Calculated properties

With HSEsol, we obtain for ScKO₂ (R-3m) a calculated smallest direct gap of 5.828 eV.

With PBE, we obtain for Ta (Im-3m) (+0.5% biaxial strain in the (001) plane) a resistivity times mean free path, ρλ (in the basal plane) of 4.356 10⁻¹⁶ Ω m², a resistivity times mean free path, ρλ (along c) of 4.238 10⁻¹⁶ Ω m², an energy relative to the unstrained cell of 0.523 meV/atom and a mean in-plane stress, positive in tension of 1.023 GPa.

With PBE, we obtain for zinc blende GaSb (F-43m) (-3% uniaxial strain along [001]) a volume of 29.7 Å³ per atom.

With PBE, we obtain for PtMg (P-6m2) (on the lattice of LiPt) a density of states within about 0.2 eV of the Fermi level of 0.465 states/eV per atom and a mean Fermi velocity of 7.996 10⁵ m/s.

With RPBE, we obtain for ZnBeS₂ (P-4m2) a hole mass (harmonic mean over directions) of 0.466 m_e.

When CaS (Fm-3m) at ambient pressure is measured, the volume is 23.03 Å³/atom (diffraction). Calculations on rock salt CaS (Fm-3m) (at 2 GPa) with PBEsol yield a volume of 21.7 Å³ per atom.

With LDA, we obtain for Sr₄SeO₃ (Pm-3m) (remark: doubtful: it includes the strain energy of another functional's geometry) an energy of mixing from SrO and SrSe in the Fm-3m structure of 347.1 meV/atom.

Calculations on MgO (Fm-3m) with PBEsol yield a mean electron mass of 0.34 electron masses.

With PBEsol, we obtain for Pb₃Y (Pm-3m) a shear modulus (Hill average) of 12.83 GPa, a Young's modulus (Hill average) of 35.79 GPa, an elastic constant C11 of 63.63 GPa, an elastic constant C12 of 53.03 GPa, an elastic constant C44 of 22.85 GPa and a Poisson's ratio (Hill average) of 0.395.

With PBEsol, we obtain for Nb₂TiC₃ (P-3m1) a density of states within about 0.2 eV of the Fermi level of 0.334 states/eV per atom, a shear modulus (Hill average) of 211.0 GPa, a Young's modulus (Hill average) of 513.2 GPa, an elastic constant C11 of 577.5 GPa, an elastic constant C12 of 150.1 GPa and an elastic constant C13 of 180.6 GPa.

Calculations on Zn₂MgTe₃ (I-4m2) with PET-OMAD-S (machine-learned potential) (remark: without LO-TO splitting) yield a top optical phonon of 280 cm⁻¹.

With SevenNet-l3i5 (machine-learned potential), we obtain for ZrMoN2 (P-6m2) a volume of 11.2 Å³ per atom.